Computed values

Formula & Space group & System & Functional & Remark & Result & measured \\
\hline
L10 ZnPt & P4/mmm & - & SCAN & - & density of electronic states g(E) within roughly 0.2 eV on either side of the Fermi level 0.207 states/eV per atom; Fermi velocity averaged over the Fermi surface 12.71 10⁵ m/s & - \\
ScAl5N6 & C2/m & -1% uniaxial strain along [010] & mBJ & - & computed lowest direct bandgap 4.302 eV & - \\
trigonal ZnPbS2 & P3m1, no. 156 & - & r2SCAN & - & computed lowest direct bandgap 1.721 eV & - \\
SrPbTi2O6 & Imm2 & +3% uniaxial strain along [001] & PBE & doubtful & reciprocal of the direction-averaged inverse hole effective mass 1.214 mₑ & - \\
W2MoO9 & Cmmm & +1% biaxial strain in the (001) plane & PBEsol & - & computed band-gap energy 0.25 eV & - \\
double perovskite MoCoBa2O6 & - & - & PBE & - & density of electronic states g(E) within roughly 0.2 eV on either side of the Fermi level 0.464 states/eV per atom; spin polarization near E_F -99.97 %; max. atomic spin moment m_s 2.586 μB & ordered moment 2 μB (for Co, 4 K, neutron diffraction) \\
InBiSe3 & - & nanosheet, isotropic in-plane strain of -1.6% & PBE & - & computed band-gap energy 1.18 eV & - \\
monoclinic MnCuSrF7 & C2, no. 5 & - & r2SCAN & - & max. atomic spin moment m_s 3.750 μB & - \\
tetragonal InYN2 & P4/mmm, no. 123 & - & r2SCAN & doubtful: it includes the strain energy of another functional's geometry & energy relative to the P4/nmm ordering 42.68 meV atom⁻¹ & - \\
rhombohedral ordered PbS0.5Se0.5 & R-3m, no. 166 & - & PBEsol & doubtful: the gap is so narrow that the bands may be crossed or inverted & computed lowest direct bandgap 0.118 eV & PbS0.5Se0.5 (alloy, Fm-3m): band gap 0.33 eV (300 K) \\
CdZnNb2Se7 & C2 & - & LDA & doubtful: it includes the strain energy of another functional's geometry & heat of formation -0.40 eV/atom & - \\
monoclinic ordered W0.5Mo0.5O3 & P21, no. 4 & +1.6% isotropic strain within the (001) plane & PBEsol & - & computed band-gap energy 1.29 eV & - \\
orthorhombic ordered Hf0.25Zr0.75O2 & Cmmm, no. 65 & at a pressure of 6 GPa & PBEsol & - & unit-cell parameter a 7.097 Å; lattice parameter b 10.04 Å; unit-cell edge length c 3.548 Å; density 7.623 g/cm³; mean NN distance 2.166 Å; distance from zirconium to the closest atom in its first coordination shell 2.171 Å & - \\
ZrTiN2 & P-6m2 & +0.75% biaxial strain in the (0001) plane & r2SCAN & - & density of electronic states g(E) within roughly 0.2 eV on either side of the Fermi level 0.274 states/eV per atom; elastic strain energy 2.097 meV atom⁻¹; half-trace of the in-plane stress tensor (compression negative) 4.605 GPa & - \\
hexagonal AlInO3 & P63/mmc, no. 194 & at a pressure of 3 GPa & HSE06@PBE & - & computed band-gap energy 4.11 eV & - \\
tetragonal iron (Fe) & I4/mmm, no. 139 & - & PBEsol & - & magnetic moment per atom 0.00 μ_B/atom & Fe (bct, I4/mmm): saturation moment per atom 2.2 μB (40 K, 0.8 nm film on MgO(001), Au capped, polarised neutron reflection) \\
LaScAl2O6 & R32 & - & PBEsol & without LO-TO splitting & ω_max(Γ) 761 cm^-1 & - \\
hexagonal SnIr2 & P63/mmc, no. 194 & at a pressure of 10 GPa & PBEsol & - & V/N 15.5 A^3/atom & - \\
rhombohedral HfCs4GeCl12 & R-3m, no. 166 & - & PET-OMat-S (machine-learned potential) & - & elastic stiffness c44 4.11 GPa & - \\
LaCoO3 & Imma & -4.5% biaxial strain in the (010) plane, other dimensions held & PBEsol & - & magnetic moment per atom 0.05 μ_B/atom & LaCoO3 (phase not stated): saturation moment per atom 0.14 μB (film, 10 K, epitaxially strained on LSAT(111)) \\
GeP & - & sheet, +2.25% biaxial strain in its plane & LDA & - & conduction band minimum below the vacuum level 4.37 eV & - \\
monoclinic CrMnP8 & C2, no. 5 & - & AM05 & - & density of electronic states g(E) within roughly 0.2 eV on either side of the Fermi level 0.322 states/eV per atom; spin polarization near E_F 45.15 %; max. atomic spin moment m_s 0.793 μB & - \\
monoclinic In6TeSe2S3 & Cm, no. 8 & - & PBE+D3(BJ) & - & distance from sulfur to the closest atom in its first coordination shell 2.567 Å; maximum distance from S to its first-shell neighbors 2.575 Å & - \\
Zr3TiS8 & P-43m & - & PBEsol & without LO-TO splitting & ω_max(Γ) 375 cm^-1 & - \\